compound	space group	method	result	expt.
Hf3TaPd2Sb6	Fmm2, No. 42	r2SCAN	density 10.60 g/cm³; mean distance to the nearest neighbour 2.879 Å; lattice constant a 7.760 Å; lattice constant b 7.935 Å; lattice constant c 16.90 Å; mean distance from Ta to its 9 nearest neighbours 2.926 Å	-
Li4Co	I4/m, No. 87	r2SCAN	density 1.805 g/cm³; mean distance to the nearest neighbour 2.611 Å; lattice constant a 7.816 Å; lattice constant c 2.611 Å; mean distance from the Li site to its 2 nearest neighbours 2.611 Å	-
La2SbAs	P4/mmm	PBEsol	density 6.333 g/cm³; mean distance to the nearest neighbour 3.144 Å; mean distance from Sb to its 6 nearest neighbours 3.145 Å; mean distance from As to its 6 nearest neighbours 3.145 Å	-
MnVF6	R-3, No. 148	r2SCAN	density 3.651 g/cm³; mean distance to the nearest neighbour 1.890 Å	-
Sr2Sn4Sb3As	Cm, No. 8	r2SCAN	density 5.727 g/cm³; mean distance to the nearest neighbour 2.966 Å; lattice constant a 18.71 Å; lattice constant b 4.443 Å; lattice constant c 7.680 Å; β of the conventional cell 97.96 °	-
SrPd2As2	I4/mmm, No. 139	r2SCAN	density 7.503 g/cm³; mean distance to the nearest neighbour 2.715 Å; lattice constant a 4.394 Å; lattice constant c 10.32 Å; mean distance from the Sr site to its 16 nearest neighbours 3.374 Å	a = 4.383, c = 10.179 Å
Ag3AuS2	R-3m, No. 166	PBEsol	density 6.586 g/cm³; mean distance to the nearest neighbour 2.292 Å; lattice constant a 7.828 Å; lattice constant c 8.333 Å; mean distance from the Au site to its 2 nearest neighbours 2.267 Å	Ag3AuS2 (uytenbogaardtite, R-3c): density 8.3 g/cm³
NaBrCl2	R-3m, No. 166	PBEsol	density 2.815 g/cm³; mean distance to the nearest neighbour 2.599 Å; lattice constant a 5.546 Å; mean distance from the Na site to its 8 nearest neighbours 3.273 Å	-
SrLuCuS3	Cmcm, No. 63	r2SCAN	density 5.543 g/cm³; mean distance to the nearest neighbour 2.493 Å; lattice constant a 3.893 Å; lattice constant b 12.98 Å; lattice constant c 10.02 Å; mean distance from the Lu site to its 6 nearest neighbours 2.693 Å	a = 3.91, b = 12.942, c = 10.019 Å (polycrystal, powder X-ray diffraction, on the paper's own axes)
Zr4Al5B3	P-6m2, No. 187	r2SCAN	density 4.841 g/cm³; mean distance to the nearest neighbour 2.369 Å; lattice constant a 7.591 Å; lattice constant c 3.659 Å; mean distance from B to its 3 nearest neighbours 2.142 Å; mean distance from Al to its 3 nearest neighbours 2.226 Å	-
CSi13	R3m, No. 160	r2SCAN	density 2.380 g/cm³; mean distance to the nearest neighbour 2.256 Å; lattice constant a 3.756 Å; lattice constant c 64.63 Å; mean distance from the C site to its 4 nearest neighbours 2.157 Å	-
Ta3S	Pm-3n, No. 223	r2SCAN	density 14.56 g/cm³; mean distance to the nearest neighbour 2.615 Å; lattice constant a 5.080 Å; mean distance from S to its 12 nearest neighbours 2.840 Å	-
Li2TeI3Br3	Cm, No. 8	HSE06+D3	density 4.267 g/cm³; mean distance to the nearest neighbour 2.723 Å; lattice constant a 7.050 Å; lattice constant b 12.17 Å; lattice constant c 6.917 Å; β of the conventional cell 92.14 °	-
Ca4Po3Te	Pm-3m	r2SCAN	density 5.533 g/cm³; mean distance to the nearest neighbour 3.250 Å; lattice constant a 6.500 Å; mean distance from Po to its 6 nearest neighbours 3.250 Å; mean distance from Te to its 6 nearest neighbours 3.250 Å	-
BaCuSiGe2	I4mm	r2SCAN	density 6.086 g/cm³; mean distance to the nearest neighbour 2.687 Å; lattice constant a 4.487 Å; lattice constant c 10.14 Å; mean distance from the Cu site to its 5 nearest neighbours 2.530 Å	-
ScZrRuRh	F-43m, No. 216	r2SCAN	density 8.335 g/cm³; mean distance to the nearest neighbour 2.802 Å; lattice constant a 6.472 Å; mean distance from the Rh site to its 8 nearest neighbours 2.802 Å	-
Cu3Cd	Pm-3m	r2SCAN	density 9.283 g/cm³; mean distance to the nearest neighbour 2.676 Å; lattice constant a 3.785 Å; mean distance from the Cu site to its 12 nearest neighbours 2.676 Å	-
NaLi2TlI4	Cmmm, No. 65	r2SCAN	density 4.536 g/cm³; mean distance to the nearest neighbour 3.189 Å; lattice constant a 9.252 Å; lattice constant b 13.01 Å; lattice constant c 4.557 Å; mean distance from Na to its 6 nearest neighbours 3.128 Å	-
LiCdSeCl	R3m, No. 160	r2SCAN	density 3.730 g/cm³; mean distance to the nearest neighbour 2.549 Å; lattice constant a 4.245 Å; mean distance from the Cd site to its 4 nearest neighbours 2.607 Å	-
BaScGaTe4	P-42m, No. 111	r2SCAN	density 4.845 g/cm³; mean distance to the nearest neighbour 2.808 Å; lattice constant a 8.703 Å; lattice constant c 6.898 Å; mean distance from the Sc site to its 4 nearest neighbours 2.795 Å	-
CaZn2SnSi	I-4m2, No. 119	r2SCAN	density 5.107 g/cm³; mean distance to the nearest neighbour 2.680 Å; lattice constant a 4.312 Å; lattice constant c 11.11 Å; mean distance from the Sn site to its 8 nearest neighbours 2.862 Å	-
Ti3Co2Ni3	P-62m	r2SCAN	density 7.245 g/cm³; mean distance to the nearest neighbour 2.426 Å; lattice constant a 6.339 Å; lattice constant c 2.882 Å; mean distance from the Ni site to its 12 nearest neighbours 2.655 Å	-
ordered Sn0.375Si0.625	P-43m, No. 215	r2SCAN	density 4.081 g/cm³; mean distance to the nearest neighbour 2.476 Å; lattice constant a 5.868 Å; mean distance from the Si site to its 4 nearest neighbours 2.516 Å	-
WPt	Amm2	r2SCAN	density 20.50 g/cm³; mean distance to the nearest neighbour 2.754 Å; lattice constant a 4.489 Å; lattice constant b 8.469 Å; lattice constant c 4.844 Å; mean distance from the W site to its 12 nearest neighbours 2.789 Å	-
Nb2ZrTiS4Se4	C2/m, No. 12	r2SCAN+D3(BJ)	density 4.967 g/cm³; mean distance to the nearest neighbour 2.508 Å; lattice constant a 12.07 Å; lattice constant b 6.999 Å; lattice constant c 8.500 Å; β of the conventional cell 134.3 °	-
WRh2	Immm	PBEsol	density 15.25 g/cm³; mean distance to the nearest neighbour 2.703 Å; lattice constant a 2.717 Å; lattice constant b 3.800 Å; lattice constant c 8.221 Å; mean distance from the Rh site to its 12 nearest neighbours 2.716 Å	-
HfSi2O6	Cm	r2SCAN	density 6.282 g/cm³; mean distance to the nearest neighbour 1.812 Å; lattice constant a 13.77 Å; lattice constant b 2.866 Å; lattice constant c 4.443 Å; β of the conventional cell 94.33 °	-
GeSc2S4	R3m, No. 160	r2SCAN+rVV10	density 3.160 g/cm³; mean distance to the nearest neighbour 2.496 Å; lattice constant a 3.662 Å; lattice constant c 39.47 Å; mean distance from the S site to its first shell of neighbours 2.563 Å	-
ordered Mg0.5Cd0.5O	Pmmn, No. 59	r2SCAN	density 6.195 g/cm³; mean distance to the nearest neighbour 2.143 Å; lattice constant a 3.119 Å; lattice constant b 4.513 Å; lattice constant c 6.426 Å; mean distance from the Cd site to its 6 nearest neighbours 2.334 Å	-
Ti2Zn	P-62m	r2SCAN	density 5.538 g/cm³; mean distance to the nearest neighbour 2.733 Å; lattice constant a 4.909 Å; lattice constant c 4.629 Å; mean distance from the Zn site to its 12 nearest neighbours 2.807 Å	-
ordered Zr2In0.5Ga0.5	I422, No. 97	r2SCAN	density 7.004 g/cm³; mean distance to the nearest neighbour 2.870 Å; lattice constant a 6.869 Å; lattice constant c 5.521 Å; mean distance from the In site to its 2 nearest neighbours 2.760 Å	-
ZrVRu2	P4/mmm	PBEsol	density 9.512 g/cm³; mean distance to the nearest neighbour 2.634 Å; lattice constant a 3.018 Å; lattice constant c 6.597 Å; mean distance from the V site to its 8 nearest neighbours 2.565 Å	-